SG4 gives BaMgAu (space group P-6m2) a formation energy of -0.42 eV/atom. GAM predicts that MgSe (space group P42/mnm) (+1.6% biaxial strain in the (100) plane, other dimensions held) (remark: without LO-TO splitting) has a highest zone-center phonon frequency of 304 cm-1. DFT (r2SCAN) predicts that LaV2Si2C (space group #123) has a resistivity from phonons at 300 K (in the basal plane) of 36.30 μΩ cm, a resistivity from phonons at 300 K (along c) of 59.38 μΩ cm, an electron-phonon coupling constant λ of 0.280 and an electrons' mean free path at 300 K of 6.138 nm. LAK gives YScIrZn intermetallic (space group #216) a volume of 20.0 Å³/atom. DFT (LDA) predicts that calcium copper ruthenium germanide (CaCuRuGe2) (space group #119) has a formation energy of -0.42 eV/atom. r2SCAN+rVV10 predicts that magnesium zinc oxide (Mg3ZnO4) (space group #47) has a theoretical smallest direct gap of 4.325 eV. DFT (r2SCAN) gives zinc-blende boron nitride (+3.6% axial strain in the [001] direction) a volume of 6.0 Å³/atom. When unstrained BN (F-43m) is measured, the volume is 5.91 Å³/atom (diffraction). DFT-PBEsol gives niobium gallium chloride (NbGaCl6) (space group #148) an elastic constant C33 of 20.71 GPa, an elastic constant C44 of 9.86 GPa, a Poisson's ratio (Hill average) of 0.239, a longitudinal speed of sound in a polycrystal of 2.541 km/s, a transverse speed of sound in a polycrystal of 1.487 km/s and an elastic Debye temperature of 165.4 K. DD-RSH-CAM gives rhombohedral zinc indium sulfide (biaxially strained by +1.5% in the (0001) plane, cell otherwise fixed) a theoretical band gap of 1.45 eV. In the lab, unstrained ZnIn2S4 (R3m) shows a band gap of 2.86 eV (300 K, direct, allowed, optical). DFT (r2SCAN) gives Ga2AlN2As (space group #156) (in the unit cell of Ga2AlN2P) (remark: without LO-TO splitting) a highest zone-center phonon frequency of 743 cm-1. DFT-PBEsol predicts that MgCd2InPd6Si2 (space group #160) has an elastic Debye temperature of 300.4 K. r2SCAN+rVV10 gives calcium cobalt oxide (CaCo2O6) (space group #162) (+2.25% [11-20] uniaxial strain, lateral dimensions fixed) a net magnetic moment of 0.44 μB/atom. HISS gives MnPtCu2 intermetallic (space group #139) a volume of 13.8 Å³/atom. SevenNet-0 (machine-learned potential) predicts that Pd4AuSn intermetallic (space group #12) (-0.75% axial strain in the [001] direction) has a lowest optical phonon at the zone centre (negative if imaginary) of 65.77 cm⁻¹. AFQMC predicts that tetragonal H4NI has a cohesive energy of 3.097 eV/atom. SOGGA predicts that calcium hafnium nitride (CaHfN2) (space group #166) has a volume of 15.6 Å³/atom.